Simulation summary

Within DFT (PBEsol), PbSn$_{3}$S$_{4}$ (space group Cmmm) is found to have a mean atomic volume of 24.1 Å³/atom. Within HSE06+D3(BJ), orthorhombic CuGeO3 (space group Pmma) (remark: not the ground state) is found to have a mean atomic volume of 11.8 Å³/atom. As measured, it has a volume of 11.98 Å³/atom (diffraction). SrPdSn$_{3}$ (space group Fmm2) was studied in HISS, where its mean atomic volume equals 26.0 Å³/atom. Experimentally, SrPdSn3 (I4mm) has a volume of 25.77 Å³/atom (diffraction). AgAlO$_{2}$ (space group Pna2$_{1}$) was studied in MACE-MPA-0 (machine-learned potential), where its mean atomic volume equals 13.3 Å³/atom. Measurements on it find a volume of 12.73 Å³/atom (diffraction). Within r2SCAN meta-GGA, TaTi$_{3}$Si$_{4}$ (space group Pmm2) is found to have a mean atomic volume of 15.0 Å³/atom. Ti3Ru4Ta (space group Pmmm) was studied in DFT (PBEsol), where its mean atomic volume equals 14.5 Å³/atom. Within r2SCAN meta-GGA, orthorhombic CsPbBr$_{3}$ (ε_[100] = +2.4%, uniaxial) is found to have a mean atomic volume of 38.8 Å³/atom. Experiment gives unstrained CsPbBr3 (Pnma) a volume of 39.83 Å³/atom (diffraction). Within PET-MAD-S 1.6 (machine-learned potential), Ba$_{4}$H$_{4}$IBr$_{3}$ (space group I4mm) is found to have a mean atomic volume of 26.3 Å³/atom.